Simulation summary

With DFT-PBEsol, we obtain for the (100) surface of U2Co2Al (P4/mbm) (14.0 Å film) a mean nearest-neighbour distance of 2.537 Å, a slab thickness between the outermost nuclei of 12.72 Å and a shortest nearest-neighbor distance of 2.461 Å. With DFT (r2SCAN), we obtain for LiFeSn2O6 (C2/c) (remark: not the ground state) a largest single-site spin moment (m_max) of 4.033 μB. Calculations on the (100) surface plane of tetragonal zirconium tin oxide (ZrSnO4) (No. 119) (film 9.9 angstroms in thickness) with HISS+SOC yield a theoretical band gap of 4.84 eV. With hybrid DFT (HSE06), we obtain for the (010) surface plane of monoclinic yttrium palladium germanide (YPdGe2) (No. 11) (film 8.5 angstroms in thickness) a density of states within about 0.2 eV of the Fermi energy of 0.369 states/eV per atom. With optB88-vdW, we obtain for the neutral point defect Zn_i in trigonal BaSiSnSrZn2 (No. 156) (cell size N_atoms = 24) a density of states within about 0.4 eV of the Fermi energy of 0.349 states/eV per atom. With hybrid DFT (HSE06), we obtain for trigonal As2La3S (No. 164) (remark: doubtful: it includes the strain energy of another functional's geometry) an E_f of -2.03 eV/atom. With r²SCAN+D3(BJ), we obtain for monoclinic STe3W2 (No. 6) a density of states within about 0.4 eV of the Fermi energy of 0.214 states/eV per atom. Calculations on the orthorhombic Hg3SeTe4Zn2(010) surface (No. 44) (film 8.9 angstroms in thickness) with DFT-PBEsol yield a theoretical band gap of 0.73 eV. Calculations on orthorhombic Ta-Nb-Ru compound TaNbRu (No. 42) with MACE-MPA-0 (machine-learned potential) yield an arithmetic mean of the Voigt and Reuss shear moduli of 69.43 GPa, an isotropic Young's modulus in the Voigt–Reuss–Hill (VRH) scheme of 190.5 GPa, a ΔE_mix vs. I4/mmm Ta2Ru and I4/mmm Nb2Ru of -12.22 meV atom⁻¹, a Poisson's ratio ν_H in the Hill approximation of 0.372, a polycrystalline longitudinal sound velocity of 5.230 km s⁻¹ and a v_t (polycrystal) of 2.360 km s⁻¹. As measured, YF3 (Pnma) has a volume of 11.96 Å³/atom (diffraction). Calculations on trigonal YF3 (yttrium trifluoride) (No. 165) with DFT-PBEsol yield a volume per atom of 11.3 A^3/atom. Calculations on tetragonal hafnium aluminum phosphide (Hf4AlP) (No. 97) with hybrid DFT (HSE06) (remark: doubtful: it includes the strain energy of another functional's geometry) yield an E_f of -0.77 eV/atom. With r²SCAN+D3(BJ), we obtain for the neutral point defect v_V (next to 6 S) in trigonal S7SeV2W2 (No. 156) (cell size N_atoms = 36) (remark: doubtful) a near-E_F spin polarization of -5.36 % and a total spin moment m_s of the cell of 3.556 μB.